1. ScTaP2 in #166: DFT-PBEsol (remark: without LO-TO splitting) highest Γ-point phonon frequency 375 cm⁻¹
2. Ba2AuAs in Fm-3m: TASK calculated smallest direct gap 1.727 eV
3. Mg3Zn2Ag3 in #189: OFR2 electronic DOS in a window of about ±0.2 eV centered on the Fermi energy 0.314 states/eV per atom
4. LiAl2NbO6 in R3: r2SCAN+D3(BJ)-ATM conduction-band effective mass 2.50 m_e
5. Al2O3 in #160: DFT-PBEsol lowest zone-center optical phonon frequency (negative if imaginary) 223.7 cm⁻¹, Tr(κL)/3 at room temperature 18.66 W m-1 K-1, 300 K lattice thermal conductivity (LTC) transverse to the c axis 18.69 W m-1 K-1, c-axis component of the lattice thermal conductivity tensor at room temperature 18.60 W m-1 K-1, direction-averaged lattice contribution to the thermal conductivity at room temperature with every element isotopically pure 18.68 W m-1 K-1 [expt.: Al2O3 (alumina): thermal conductivity 30 W/(m K) (ceramic, 298 K); Al2O3 (corundum, R-3c): thermal conductivity 30 W/(m K) (in the basal plane, 298 K); Al2O3 (sapphire, R-3c): thermal conductivity 40 W/(m K) (single crystal, along c, 298 K)]
6. Sr3Bi2O8 in R-3m: DFT (LDA) conduction-band effective mass 0.25 m_e
7. 3R-MoSe2 in #160: CHGNet 0.3.0+D3(BJ) (machine-learned potential) (remark: without LO-TO splitting) highest Γ-point phonon frequency 307 cm⁻¹ [expt.: MoSe2 (bilayer, P63/mmc): highest zone-centre phonon 354 cm⁻¹ (few layers, 2 layers, 4 K, near-resonant Raman)]
8. Ba2SrCaS4 in #65: DFT-PBEsol volume per atom 28.4 Å³ per atom
9. t-ZrO2: DFT-PBEsol lowest zone-center optical phonon frequency (negative if imaginary) 115.3 cm⁻¹, mean clamped-ion dielectric constant 5.588, long-wavelength refractive index n∞ averaged over polarisation directions 2.364, refractive index difference ne − no -0.129 [expt.: electronic permittivity 4.9 (tetragonal, orientation average); ZrO2 (baddeleyite, P21/c): size of the birefringence 0.07 (greatest minus least index); ZrO2 (tetragonal, P42/nmc): refractive index 2.05 (film, visible region, approximate)]
10. bismuthinite (Bi2S3) in #62, +1.5% biaxial strain in the (100) plane: r2SCAN+D3(BJ) volume per atom 25.4 Å³ per atom [expt.: unstrained Bi2S3 (Pnma): volume 25.11 Å³/atom (diffraction)]
11. Cd2Cu2SiGe in #187: SevenNet-0 (machine-learned potential) (remark: doubtful: it relaxed to a cell whose proportions differ from the given one's by over 8%; without LO-TO splitting) highest Γ-point phonon frequency 274 cm⁻¹
12. NbCu2Al3 in P4/mmm: DFT-r2SCAN volume per atom 14.1 Å³ per atom
13. MoZr2C3 in #156: WC formation energy per atom -0.01 eV per atom
14. VCr2SiC4 in #156: DFT-r2SCAN lowest zone-center optical phonon frequency (negative if imaginary) 124.2 cm⁻¹
15. ScBiS3 in P21/m: DFT-PBEsol (remark: doubtful) static k value 29.0
16. TiCoAl in #107, -1.5% uniaxial strain along [001], other dimensions held: WC electronic DOS in a window of about ±0.2 eV centered on the Fermi energy 0.955 states/eV per atom, average Fermi velocity 2.219 10⁵ m/s